DFT results

Calculations on ordered GeSe<sub>0.25</sub>Te<sub>0.75</sub> [Pmc2<sub>1</sub>, #26] (-1.5% biaxial strain in the (001) plane) with GW (G₀W₀@r2SCAN) yield a calculated band-gap energy of 0.20 eV.
Calculations on La2FeIr4Sn3 [P-4m2] with r2SCAN meta-GGA yield a shear sound speed (polycrystalline) of 1.754 km s⁻¹ and an elastic Debye temperature θ<sub>D</sub> of 213.4 K.
Calculations on Cr<sub>3</sub>Zn<sub>3</sub>O<sub>8</sub> [R-3m, #166] (spins parallel) with MS1 yield a mean atomic volume of 10.5 Å³/atom.
Calculations on Ta2CoNiSi2 [R-3m] with MGGAC yield a density of states within about 0.2 eV of the Fermi energy of 0.772 states/eV per atom.
Calculations on Ta5WTi4 [P4/mmm] (at 3 GPa) with DFT (PBEsol) yield a calculated band-gap energy of 0.00 eV.
With DFT (PBEsol), we obtain for BaLaS2Cl [P4/nmm] an E<sub>f</sub> of -2.14 eV/atom.
With DFT (PBEsol), we obtain for Bi2AlS4I [C2/m] (-1% biaxial strain in the (001) plane) a mean atomic volume of 25.1 Å³/atom.
Calculations on Cs<sub>2</sub>InCl<sub>5</sub> [P4/mmm, #123] with PET-OMat-S (machine-learned potential) yield an E<sub>f</sub> of -1.80 eV/atom.
With CAM-B3LYP, we obtain for In2S2Se [R-3m] a calculated minimum direct band gap of 3.883 eV.
Calculations on Ag<sub>2</sub>MnI<sub>6</sub> [Fm-3m, #225] with r2SCAN meta-GGA yield an E<sub>f</sub> of -0.18 eV/atom.
Calculations on Cs<sub>2</sub>Ag<sub>2</sub>HfSe<sub>4</sub> [C222, #21] with PET-OMat-S (machine-learned potential) (remark: without LO-TO splitting) yield a maximum zone-center phonon frequency (no LO-TO splitting) of 231 cm-1.
Calculations on LiPd<sub>2</sub>Zn [Fm-3m, #225] with HSEsol yield a density of states within about 0.2 eV of the Fermi energy of 0.140 states/eV per atom.
Calculations on ZnAl<sub>4</sub>As<sub>4</sub>Te [R3m, #160] with HSE06 hybrid DFT yield a calculated band-gap energy of 1.86 eV.
Calculations on GaS [R-3m, #166] (+2% biaxial strain in the (10-10) plane, other dimensions held) with r2SCAN+D3(BJ) yield a harmonic mean of the directional hole effective masses of 0.522 m₀, an energy relative to the unstrained structure of 4.093 meV atom⁻¹ and a mean biaxial stress (tension positive) of 1.550 GPa.
Calculations on Mg<sub>2</sub>MnIBr<sub>5</sub> [Cm, #8] (spins alternating (001) planes) with r2SCAN+rVV10 yield a density ρ of 4.145 g/cm^3 and an average nearest-neighbor distance of 2.684 Å.
Calculations on C<sub>6</sub>H<sub>2</sub>B<sub>2</sub>F<sub>2</sub>Se<sub>4</sub> [P-1, #2] with rVV10 (remark: doubtful) yield an electron effective mass of 0.96 m₀.
Calculations on Nb<sub>2</sub>MoO<sub>8</sub> [Cmm2, #35] (+2% biaxial strain in the (001) plane) with WC yield a harmonic mean of the directional hole effective masses of 2.365 m₀, an energy relative to the unstrained structure of 16.46 meV atom⁻¹ and a mean biaxial stress (tension positive) of 9.232 GPa.
With DFT (PBEsol), we obtain for Sr<sub>10</sub>N<sub>4</sub>SeS<sub>3</sub> [P1, #1] a compression modulus of 51 GPa.
With HSE06 hybrid DFT, we obtain for Sr<sub>2</sub>RuCuZn<sub>6</sub> [C2/m, #12] (+3% biaxial strain in the (001) plane) a density of states within about 0.2 eV of the Fermi energy of 0.299 states/eV per atom, an energy relative to the unstrained structure of 6.095 meV atom⁻¹ and a mean biaxial stress (tension positive) of 1.447 GPa.
Calculations on CdPb3S3Se [R3m] (on the lattice of MgPb3S3Se) with r2SCAN meta-GGA yield an electron effective mass of 0.27 m₀.
With r2SCAN meta-GGA, we obtain for Au3B2 [Imma] a density of states within about 0.2 eV of the Fermi energy of 0.313 states/eV per atom.
Calculations on VCoGe [Pnma] with DFT (PBEsol) yield a mean atomic volume of 12.4 Å³/atom.
Calculations on Ca<sub>2</sub>Sc<sub>3</sub>S<sub>6</sub> [C2/m, #12] with r2SCAN+D3(BJ)-ATM yield an E<sub>f</sub> of -2.40 eV/atom.
Calculations on ordered PtS<sub>1.6</sub>Se<sub>0.4</sub> [P-3m1, #164] (+3% uniaxial strain along [1-100]) with sX-LDA yield a calculated minimum direct band gap of 0.825 eV.
Calculations on B2 IrAl with HSE06 hybrid DFT yield a compression modulus of 258 GPa.
With DFT (PBEsol), we obtain for Ti<sub>4</sub>N<sub>3</sub>SO [Cm, #8] (+0.8% biaxial strain in the (001) plane) a mean atomic volume of 11.6 Å³/atom.
Calculations on EuCo4As3 [P4/mmm] with MACE-MPA-0 (machine-learned potential) yield a polycrystalline shear modulus in the Voigt-Reuss-Hill approximation of 42.44 GPa, a VRH-averaged elastic modulus E of 111.2 GPa, an elastic stiffness coefficient c<sub>11</sub> of 177.5 GPa, an elastic stiffness coefficient c<sub>12</sub> of 70.65 GPa, an elastic stiffness coefficient c<sub>13</sub> of 73.19 GPa and an elastic stiffness coefficient c<sub>33</sub> of 112.9 GPa.
With HSE06+D3, we obtain for C<sub>13</sub>H<sub>10</sub>N<sub>4</sub>O<sub>5</sub> [C2, #5] (-3% biaxial strain in the (010) plane) an a of 20.17 Å, a unit cell dimension b of 4.808 Å, a c of 6.521 Å, a density ρ of 1.651 g/cm^3, an average nearest-neighbor distance of 1.146 Å and a shortest C–X distance (X in the first shell) of 1.078 Å. Measurements on C13H10N4O5 (C2) find a = 20.95, b = 4.712, c = 6.715 Å (single crystal, single-crystal X-ray diffraction, on the paper's own axes).
With PET-OMAD-S+D3(BJ) (machine-learned potential), we obtain for C<sub>31</sub>H<sub>19</sub>N<sub>3</sub> [Cc, #9] (-1% biaxial strain in the (001) plane) a mean atomic volume of 9.6 Å³/atom. Experiment gives unstrained C31H19N3 (Cc) a volume of 10.31 Å³/atom (102 K, diffraction).
Calculations on BaNbAs<sub>2</sub> [P6<sub>3</sub>/mmc, #194] with DFT (PBEsol) yield an E<sub>f</sub> of -0.71 eV/atom.
Calculations on TiPt<sub>4</sub>S<sub>4</sub>Se<sub>6</sub> [P3m1, #156] with DFT-LDA (remark: doubtful: it includes the strain energy of another functional's geometry) yield an E<sub>f</sub> of -0.62 eV/atom.
With r2SCAN meta-GGA, we obtain for RuIrCo [Pmm2] a mean atomic volume of 13.1 Å³/atom.